First-principles data

Task: estimate the GFN1-xTB (tight binding) result for TlGa3Al2P6 (P3m1) (remark: without LO-TO splitting).
Answer: highest-frequency Γ mode without LO–TO splitting 399 cm⁻¹

Q: What does r²SCAN+D3(BJ) give for trigonal K2PdF6 (P-3m1, #164)?
A: The atomic volume is 14 Å^3/atom.
In the lab, it shows a volume of 14.68 Å³/atom (diffraction).

Task: estimate the SG4 result for orthorhombic Ba2PtO4 (Cmmm, #65).
Answer: hole effective mass (harmonic mean over directions) 1.095 m₀

Q: What does optB88-vdW give for monoclinic HfMoS4 (Pm, #6) (remark: without LO-TO splitting)?
A: The highest-frequency Γ mode without LO–TO splitting is 381 cm⁻¹.

Q: What does DFT (r2SCAN) give for trigonal RbLiCdF6 (P312, #149) (remark: doubtful: a missing or small moment may come from starting with too little spin, or none)?
A: The mean density of states in a window of roughly ±0.2 eV centred on EF is 1.090 states/eV per atom.

Q: What does SevenNet-l3i5 (machine-learned potential) give for tetragonal VAu3 (I4/mmm, #139) (remark: not the ground state; doubtful: it relaxed to a cell whose proportions differ from the given one's by over 8%)?
A: The formation energy is 0.1 eV/atom.

Q: What does PET-OMat-S (machine-learned potential) give for LaInTe2 (R3m)?
A: The atomic volume is 38 Å^3/atom.

Task: estimate the DFT (PBEsol) result for orthorhombic Ta2VGe6 (C222, #21).
Answer: formation energy -0.3 eV/atom

Task: estimate the vdW-DF2 result for trigonal NaGaSbH (P3m1, #156).
Answer: calculated electronic band gap 0.4 eV

Task: estimate the DFT (PBEsol) result for HfNb3Ga2N2 (P3m1).
Answer: wavenumber of the lowest-lying optical phonon at the Brillouin zone centre (negative if imaginary) 74.77 cm⁻¹, phonon-limited basal-plane resistivity at 300 K 29.30 uOhm cm, phonon-induced electrical resistivity in the c direction at 300 K 149.6 uOhm cm, electron-phonon coupling constant λ 0.689 and electronic mean free path ℓ at 300 K 3.162 nm

Q: What does hybrid DFT (HSE06) give for orthorhombic MgLa2 (Cmcm, #63)?
A: The formation energy is -0.1 eV/atom.

Task: estimate the PET-OMAD-S (machine-learned potential) result for monoclinic CuHgInTe3 (Cm, #8).
Answer: formation energy -0.2 eV/atom